First-principles data

WMoO6 (space group Amm2)
functional: DFT-r2SCAN
theoretical minimum direct energy gap: 1.511 eV

PtSi (space group Fm-3m, no. 225)
functional: DFT (LDA)
D(E) averaged from about 0.2 eV below to about 0.2 eV above EF: 0.431 states/eV per atom
mean Fermi velocity ⟨vF⟩: 9.199 10⁵ m/s

willemite-II Si3N4, at 4 GPa
functional: DFT-PBEsol
theoretical minimum direct energy gap: 4.175 eV
measured: Si3N4 (Fd-3m) at ambient pressure: band gap 5.05 eV

L12 ScPt3 (space group Pm-3m)
functional: DFT-PBEsol
lowest ω_opt(Γ) (< 0 if imaginary): 126.0 cm^-1

Si3Ge2Sn (space group P3m1, no. 156)
functional: DFT-PBEsol
enthalpy of formation: 0.09 eV atom⁻¹

Cs4P2S5 (space group Cm)
functional: PET-OMat-S (machine-learned potential)
enthalpy of formation: -0.90 eV atom⁻¹

TiOHCl (space group Pmm2, no. 25), -0.8% biaxial strain in the (001) plane
functional: DFT-PBEsol
a-axis lattice constant: 2.940 Å
lattice constant b: 2.964 Å
cell length c: 5.454 Å
ρ_calc: 3.505 g/cm3
average nearest-neighbor distance ⟨dNN⟩: 1.639 Å
d_min(H–first shell): 0.995 Å

Ge2TeSe (space group R3m), -3% biaxial strain in the (0001) plane, other dimensions held
functional: DFT-PBE
strain energy per atom: 18.10 meV/atom
mean in-plane stress (negative in compression): -3.982 GPa